DFT results

When InGaPSb (P3m1) is calculated with PET-OMAD-S (machine-learned potential), the elastic constant C44 is 22.40 GPa.

We ran SevenNet-0 (machine-learned potential) on Ti2CN (P4/mmm) and found that its elastic constant C44 is 135.4 GPa, its Poisson's ratio (Hill average) is 0.251, its longitudinal speed of sound in a polycrystal is 9.660 km/s, its transverse speed of sound in a polycrystal is 5.572 km/s and its elastic Debye temperature is 859.0 K. In experiments on Ti2CN (alloy, Fm-3m), the Poisson's ratio is 0.17 (sound velocity).

When Sr2TiFeO6 (P4/mmm) is calculated with PET-OMat-S (machine-learned potential), the elastic constant C44 is 98.37 GPa, the Poisson's ratio (Hill average) is 0.225, the longitudinal speed of sound in a polycrystal is 7.176 km/s, the transverse speed of sound in a polycrystal is 4.276 km/s and the elastic Debye temperature is 613.6 K.

When fcc Ti is calculated with PBEsol, the elastic constant C44 is 59.45 GPa, the Poisson's ratio (Hill average) is 0.352, the longitudinal speed of sound in a polycrystal is 5.865 km/s, the transverse speed of sound in a polycrystal is 2.803 km/s and the elastic Debye temperature is 367.7 K. In experiments on Ti (P63/mmc), the Poisson's ratio is 0.31 (polycrystal, 298 K, typical value, isotropic) and the transverse speed of sound is 3.1 km/s (iodide titanium crystal bar). In experiments on Ti (phase not stated), the longitudinal speed of sound is 6070 m/s (polycrystal, 293 K, isotropic, unbounded solid) and the Debye temperature is 420 K (calorimetric, from low-temperature heat capacity).

When Sc3Mn3Sn2 (P-6m2) is calculated with MACE-MPA-0 (machine-learned potential), the elastic constant C44 is 21.09 GPa, the Poisson's ratio (Hill average) is 0.297, the longitudinal speed of sound in a polycrystal is 3.677 km/s, the transverse speed of sound in a polycrystal is 1.974 km/s and the elastic Debye temperature is 244.4 K.

We ran SevenNet-l3i5 (machine-learned potential) on CrMoC$_{2}$ (No. 166) and found that its elastic constant C44 is 136.6 GPa, its Poisson's ratio (Hill average) is 0.367, its longitudinal speed of sound in a polycrystal is 7.762 km/s, its transverse speed of sound in a polycrystal is 3.557 km/s and its elastic Debye temperature is 562.1 K.

When LiPtIn$_{2}$ (No. 225) is calculated with PBEsol, the elastic constant C44 is 62.15 GPa, the Poisson's ratio (Hill average) is 0.341, the longitudinal speed of sound in a polycrystal is 3.754 km/s, the transverse speed of sound in a polycrystal is 1.843 km/s and the elastic Debye temperature is 238.4 K.

We ran MACE-MPA-0 (machine-learned potential) on ordered Ta$_{0.5}$Nb$_{0.5}$C (No. 123) and found that its elastic constant C44 is 165.3 GPa, its Poisson's ratio (Hill average) is 0.268, its longitudinal speed of sound in a polycrystal is 7.577 km/s, its transverse speed of sound in a polycrystal is 4.268 km/s and its elastic Debye temperature is 629.7 K.

When HgSiNAs (No. 156) is calculated with MACE-MPA-0 (machine-learned potential), the elastic constant C44 is 4.75 GPa, the Poisson's ratio (Hill average) is 0.406, the longitudinal speed of sound in a polycrystal is 3.998 km/s, the transverse speed of sound in a polycrystal is 1.588 km/s and the elastic Debye temperature is 199.8 K.

When FeCo6Pt7 (P4/mmm) is calculated with EAM (force field), the elastic constant C44 is 96.18 GPa, the Poisson's ratio (Hill average) is 0.372, the longitudinal speed of sound in a polycrystal is 4.417 km/s, the transverse speed of sound in a polycrystal is 1.996 km/s and the elastic Debye temperature is 285.9 K.

We ran WC on ZnSnS$_{2}$ (No. 166) and found that its elastic constant C44 is 39.20 GPa, its Poisson's ratio (Hill average) is 0.337, its longitudinal speed of sound in a polycrystal is 4.763 km/s, its transverse speed of sound in a polycrystal is 2.364 km/s and its elastic Debye temperature is 292.0 K.

When RuCo$_{2}$Ni (No. 156) is calculated with MACE-MPA-0 (machine-learned potential), the elastic constant C44 is 84.94 GPa, the Poisson's ratio (Hill average) is 0.287, the longitudinal speed of sound in a polycrystal is 5.964 km/s, the transverse speed of sound in a polycrystal is 3.258 km/s and the elastic Debye temperature is 475.1 K.